DFT-HSE06 gives tetragonal Zr₂CoCuSn₂ [P4̄m2, #115] a calculated minimum direct band gap of 0.44 eV.

MPB, on r²SCAN with the gap of HSE06 gives orthorhombic GaAl₂BO₆ [Pna2₁, #33] a shortest anomalous-dispersion wavelength λ_min of a waveguide of 499 nm.

strained cells' levels (r²SCAN, without spin-orbit coupling) predicts that hexagonal tungsten(IV) selenide [P6₃/mmc, #194] (temperature: 600, bands: hse06, carriers: holes, doping: 19) has a deformation potential constant for holes of 4.0 eV.

r²SCAN+rVV10 gives a (011̄) slab of triclinic nitrosyl hexafluorophosphate [P1, #1] a surface energy γ of 0.23 J/m^2.

r²SCAN+U predicts that hexagonal Cu₃Ta₇O₁₉ [P6₃/mcm, #193] has a frequency of the highest optical mode at q = 0 neglecting LO–TO splitting of 998 cm⁻¹, a relative contribution of the strongest band to the total infrared intensity of 19 %, an I_IR of the most intense line of 8743 km/mol per formula unit and a ΣI_IR/V (all modes) of 135.72 km/mol per Å³.

DFT-r2SCAN predicts that a (100) slab of cubic TaCoZn₂ [Fm3̄m, #225] has a surface energy γ of 0.95 J/m^2.

r²SCAN+D4 predicts that claudetite I (arsenious oxide) (remark: without LO-TO splitting) has a highest phonon wavenumber at q = 0 (without LO–TO splitting) of 856 cm⁻¹. In experiments on it, the highest zone-centre phonon is 814 cm⁻¹ (Raman).

phonons at Γ and the response to a field (r²SCAN) predicts that Sn3GeTe4 [R3m] (temperature: 600, bands: hse06, carriers: electrons, doping: 19) has a static dielectric constant ε_s (AMSET input) of 158.6 and an effective PO phonon energy ħω_PO of 15 meV.